Simulation summary

Within HSE06+D3(BJ), HoSBr (Pmmn) (same cell size and shape as HoSI) is found to have a net magnetization of 1.3 Bohr magnetons per atom. Within TM, SnZrTe₄ (Cmc2₁) (remark: doubtful: it includes the strain energy of another functional's geometry) is found to have an E_f of -0.6 eV per atom. Within r2SCAN+rVV10, Ti₂ZrSi₂ (P4/mbm) is found to have a density of electronic states g(E) within roughly 0.2 eV on either side of the Fermi level of 0.742 states/eV per atom. Within r²SCAN, SnAl₂BaO₆ (P4/mmm) is found to have a reflectivity R(λ = 589 nm) of 15.01 %, a RI at 589 nm of 2.031, an imaginary part of the refractive index at 589 nm of 0.611, a RI at 193 nm of 2.177 and an imaginary part of the refractive index at 193 nm of 0.397. MoIr3 (P63/mmc) (+3% uniaxial strain along [1-100], other dimensions held) was studied in GGA-PBEsol, where its density of electronic states g(E) within roughly 0.2 eV on either side of the Fermi level equals 0.622 states/eV per atom, its elastic strain energy equals 23.90 meV per atom and its axial stress under uniaxial loading (tensile positive) equals 17.51 GPa. Nb5Ir (Cmmm) (at 4 GPa) was studied in MACE-MPA-0 (machine-learned potential), where its cell volume per atom equals 17 Å3/atom. Within LAK, BaCu3O4 (Pm-3n) is found to have a reflectivity R(λ = 589 nm) of 22.40 %, a RI at 589 nm of 1.933, an imaginary part of the refractive index at 589 nm of 1.167, a RI at 193 nm of 1.478 and an imaginary part of the refractive index at 193 nm of 0.890. Within vdW-DF3-opt2, V₂TaSi₆ (C222) (-1.5% (001) biaxial strain) is found to have a cell volume per atom of 13 Å3/atom. Within r²SCAN, CoTa₂ (I4/mcm) (+1% (110) biaxial strain) is found to have a cell volume per atom of 15 Å3/atom. Measurements on unstrained CoTa2 (I4/mcm) find a volume of 15.49 Å³/atom (diffraction). Nb₄B₂PtSe (P6̄m2) was studied in r²SCAN, where its density of electronic states g(E) within roughly 0.2 eV on either side of the Fermi level equals 0.445 states/eV per atom. Within r²SCAN, Hf₂SSeTe₂ (Pmm2) (remark: doubtful: it includes the strain energy of another functional's geometry) is found to have an E_f of -1.1 eV per atom. Within PET-OMat-S (machine-learned potential), Ca₂Zn₂GeSn (P6̄m2) is found to have an elastic stiffness c44 of 34.06 GPa, a Voigt-Reuss-Hill Poisson ratio ν_VRH of 0.188, a polycrystalline P-wave velocity of 4.396 km s⁻¹, a speed of sound (shear waves, polycrystal) of 2.726 km s⁻¹ and an elastic Debye temperature θD of 313.0 K. Within HSE, TaZrScO₆ (P3̄1c) (same cell size and shape as ScTiTaO₆) is found to have a calculated band gap of 5.1 eV. Within GGA-PBEsol, VNb₂ZrN₄ (P2/m) (antiferromagnetic order between adjacent (001) planes) is found to have a net magnetization of 0.0 Bohr magnetons per atom. Within rev-vdW-DF2, Sn₂ZrS₆ (P3̄m1) is found to have an E_f of -0.9 eV per atom. Within HSE06+D3, Sn₂ZrS₄Se₂ (Cm) is found to have a length of lattice vector a of 13.88 Å, a b lattice parameter of 3.703 Å, a cell parameter along the c axis of 9.055 Å, a theoretical density of 4.583 g/cm^3, an average distance from each atom to its closest neighbor of 2.568 Å and a lattice angle β of the conventional cell of 106.8 degrees. Within GGA-PBEsol, Al₄CoRu₅ (P4/mmm) is found to have a net magnetization of 0.1 Bohr magnetons per atom. RuZr₂Hf₃N₆ (P3m1) was studied in HSE, where its cell volume per atom equals 12 Å3/atom. Within r²SCAN, TiSSe (I2₁2₁2₁) is found to have a calculated band gap of 1.3 eV. Within GGA-PBEsol, Y2WMoGe2C (Cm) is found to have a cell volume per atom of 18 Å3/atom. Within r²SCAN, InAuS₂ (P4₂/m) is found to have a bulk modulus of 10 GPa. InPd₄Sn (Cmmm) was studied in r2SCAN+rVV10, where its density of electronic states g(E) within roughly 0.2 eV on either side of the Fermi level equals 0.366 states/eV per atom. OsCaN₃ (Cmcm) was studied in GGA-PBEsol, where its E_f equals -0.2 eV per atom. Within HSE, zircon VGdO₄ (+1.5% (100) biaxial strain) is found to have a largest local magnetic moment (spin contribution) of 6.845 Bohr magnetons. Cu₃AsS₄ (Pc) was studied in GGA-PBEsol (remark: doubtful: it relaxed to a cell whose proportions differ from the given one's by over 8%), where its cell volume per atom equals 17 Å3/atom. In experiments on Cu3AsS4 (Pmn21), the volume is 18.27 Å³/atom (diffraction). Within HSE, MgCoNi2B (P4/mmm) is found to have a bulk modulus of 174 GPa. Pd₆FeHf (P4/mmm) ((001) plane strained biaxially by -2.4%, remaining dimensions unchanged) was studied in GGA-PBEsol, where its density of electronic states g(E) within roughly 0.2 eV on either side of the Fermi level equals 0.510 states/eV per atom, its spin polarization near the Fermi level equals -21.19 %, its largest local magnetic moment (spin contribution) equals 3.293 Bohr magnetons, its magnetocrystalline anisotropy energy (positive for an easy axis) equals 0.015 meV per atom, its magnetocrystalline anisotropy energy density (positive for an easy axis) equals 0.175 MJ/m³ and its M_orb for the most magnetic atomic species equals 0.079 Bohr magnetons. C₁₂H₁₂Br₂Cl₂AuN₂ (P1̄) was studied in HSE06+D3(BJ), where its density of electronic states g(E) within roughly 0.4 eV on either side of the Fermi level equals 0.091 states/eV per atom. Within GGA-PBEsol, AlGa₄N₂As₃ (R3m) (uniaxial strain ∥ [11̄00]: -1%) is found to have a cell volume per atom of 18 Å3/atom. Within PBEsol+SOC, SnMn₃Ge₂ (P6/mmm) is found to have a net magnetization of 0.9 Bohr magnetons per atom. Within r²SCAN, Hg₃Sc₂Sb₄ (P4̄3m) (uniaxially strained by +3.6% along [110], zero transverse strain) is found to have a hole effective mass (harmonic mean over directions) of 0.137 m_e, an elastic strain energy of 8.525 meV per atom and an axial stress under uniaxial loading (tensile positive) of 2.377 GPa. PbGe9 (I-4m2) (-0.5% biaxial strain in the (100) plane) was studied in GFN1-xTB (tight binding), where its cell volume per atom equals 26 Å3/atom.